When CdCoSe2 [No. 115] is calculated with rVV10 (remark: not the ground state), the magnetic moment is 0.73 Bohr magnetons per atom.
When EuPd5 [No. 216] is calculated with HSE06, the magnetic moment is 1.04 Bohr magnetons per atom.
When CuAlF6 [No. 147] ((0001) biaxial strain, ε = -2.4%) is calculated with B1WC (remark: doubtful), the magnetic moment is 0.08 Bohr magnetons per atom.
We ran HSE06 on Pt4CoNi [No. 129] and found that its magnetic moment is 0.75 Bohr magnetons per atom.
When CoRu2Sb [No. 225] is calculated with LDA, the magnetic moment is 0.65 Bohr magnetons per atom.
When Fe3NiS6 [R-3] is calculated with PBEsol+SOC, the magnetic moment is 0.26 Bohr magnetons per atom.
When Pb4Fe3O8F [No. 123] (at 3 GPa) is calculated with HSE06, the magnetic moment is 0.94 Bohr magnetons per atom.
We ran WC on Mn5GaAl4 [No. 123] and found that its magnetic moment is 1.01 Bohr magnetons per atom.
When FePd4Au [Pmmm] (spins 90° spiral) is calculated with PBEsol, the magnetic moment is 0.00 Bohr magnetons per atom.
We ran r²SCAN on Pt3Ni5 [No. 119] (using the Pt3Pd5 cell parameters) and found that its magnetic moment is 0.69 Bohr magnetons per atom.
When NbCu2 [No. 227] is calculated with HSE06, the magnetic moment is 0.54 Bohr magnetons per atom.
When Cr2Ga2SeS5 [No. 8] (FM state) is calculated with r2SCAN+rVV10, the magnetic moment is 0.60 Bohr magnetons per atom.
We ran LDA on iron(II) pyrophosphate [No. 12] (-0.5% uniaxial deformation along [010]) and found that its magnetic moment is 0.73 Bohr magnetons per atom.
When LiOsF6 [R-3] is calculated with WC, the magnetic moment is 0.38 Bohr magnetons per atom.
When Ba2LuRuO6 [Fm-3m] is calculated with B3LYP, the magnetic moment is 0.30 Bohr magnetons per atom.
When perovskite strontium ferrate(IV) ((001) biaxial strain, ε = +1%) is calculated with PBEsol, the magnetic moment is 0.69 Bohr magnetons per atom. In the lab, unstrained SrFeO3 (Pm-3m) shows a saturation moment per atom of 0.7 μB (in a saturating field, 4 K, pulsed-field magnetization along [111]).
We ran r²SCAN on Mn3Cr5Fe3Si5 [No. 160] ((0001) biaxial strain, ε = +1.5%) (remark: doubtful) and found that its magnetic moment is 1.42 Bohr magnetons per atom.
When RbMnSb [No. 129] (using the RbMnBi cell parameters) is calculated with r2SCAN+rVV10, the magnetic moment is 0.00 Bohr magnetons per atom.
We ran r²SCAN on TiAlO3 [No. 160] and found that its magnetic moment is 0.20 Bohr magnetons per atom.
We ran HSE06 on MgZnV2O6 [Amm2] (spins parallel) and found that its magnetic moment is 0.20 Bohr magnetons per atom.
When full-Heusler Co2MnGa ((001) in-plane biaxial strain of +3.6%, no out-of-plane cell relaxation) is calculated with PBEsol, the magnetic moment is 1.04 Bohr magnetons per atom. As measured, unstrained Co2MnGa (cubic Heusler, Fm-3m) has a saturation moment per atom of 1.01 μB.
We ran PBEsol on Ti2VIr2CoAl2 [No. 23] and found that its magnetic moment is 0.38 Bohr magnetons per atom.
When Co3Au3Sn2 [No. 6] (-1% uniaxial deformation along [010]) is calculated with PBEsol, the magnetic moment is 0.00 Bohr magnetons per atom.
When CaCrCoC2 [No. 119] (uud state) is calculated with HSE06 (remark: doubtful), the magnetic moment is 0.09 Bohr magnetons per atom.